Computed values

Within SevenNet-0 (machine-learned potential), Pb2ZrSnO6 (P4mm) is found to have a heat of formation of -1.95 eV/atom.

Within PBE, the (112̄0) facet of NiPdGe (P3m1) (6.1 Å thick) is found to have a nearest-neighbor distance averaged over all atoms of 2.392 Å, a separation of the film's two opposite outermost atomic planes of 5.111 Å and a minimum interatomic distance of 2.231 Å.

Ta on the Mo site in a sheet of molybdenum trioxide (25% Ta-doped) was studied in PBEsol (remark: doubtful), where its ionization energy equals 8.37 eV.

Pb on the Ag site in ordered AgTaS₁.₅Te₁.₅ (Amm2) (site fraction 1/6) was studied in PET-OMAD-S (machine-learned potential), where its energy of substitution equals 0.10 eV.

Within PBE, HfGeO4 (Pc) is found to have an orientationally averaged electronic relative permittivity ε_r,∞ of 4.723 and a static refractive index n(0) averaged over directions of 2.173.

Experiment gives PtCo (P4/mmm) an ordered moment of 1.7 μB (for Co, on a powder). Within PBE, L10 PtCo (P4/mmm) is found to have a mean density of states in a window of roughly ±0.2 eV centred on E_F of 1.094 states/eV per atom, a ⟨v_F⟩ of 3.856 10⁵ m/s, a spin polarization ratio near the Fermi energy of -64.28 % and a largest on-site spin moment of 1.861 μB.

Within LDA, the neutral Ni vacancy in fluorite-type nickel disilicide (24-atom host supercell) is found to have a mean density of states in a window of roughly ±0.4 eV centred on E_F of 0.287 states/eV per atom.

The (001) surface of PdSi (Pmmn) (10.0 Å film) was studied in r2SCAN+rVV10 (remark: doubtful: it includes the strain energy of another functional's geometry), where its surface energy per unit area equals 1.37 J/m².